r2SCAN+D4 predicts that In replacing Cd in monoclinic MgCdZn2O4 (P2/m) (1 out of 4) has a calculated largest energy gap near the Fermi level of 1.155 eV and a calculated energy of the lowest unoccupied state relative to the highest occupied state of 0.000 eV.
HSE06 gives Sb replacing Cu in wurtz-stannite Cu2HgSiS4 (1 out of 8) a calculated largest energy gap near the Fermi level of 1.345 eV and a calculated energy of the lowest unoccupied state relative to the highest occupied state of 1.345 eV.
HSE06 gives tetragonal Cd5SSe4 (I-4m2) a calculated largest energy gap near the Fermi level of 1.587 eV and a calculated energy of the lowest unoccupied state relative to the highest occupied state of 1.587 eV.
r2SCAN predicts that O replacing S (site 1 of 2) in trigonal BaCu2GeS4 (P3121) (1 out of 36) has a calculated largest energy gap near the Fermi level of 1.428 eV and a calculated energy of the lowest unoccupied state relative to the highest occupied state of 1.428 eV. In the lab, undoped BaCu2GeS4 (P3121) shows a band gap of 2.49 eV (UV-vis diffuse reflectance).
HSE06 gives monoclinic Zn2Sn2P3Sb (C2) a calculated largest energy gap near the Fermi level of 1.061 eV and a calculated energy of the lowest unoccupied state relative to the highest occupied state of 1.061 eV.
HSE06 gives neutral C on the Ge site in monoclinic Sn2Si4C5Ge (P2) (cell size N_atoms = 48) a calculated largest energy gap near the Fermi level of 1.265 eV and a calculated energy of the lowest unoccupied state relative to the highest occupied state of 1.265 eV.
vdW-DF-cx+U predicts that Cu replacing Mg in orthorhombic MgAlNO (Pca21) (1 out of 8) (remark: doubtful) has a calculated largest energy gap near the Fermi level of 2.051 eV.
AM05 predicts that P replacing O (site 2 of 3) in monoclinic CsLi2H3O3 (P21/m) (x_P = 16.7%) has a calculated largest energy gap near the Fermi level of 2.183 eV and a calculated energy of the lowest unoccupied state relative to the highest occupied state of 0.051 eV.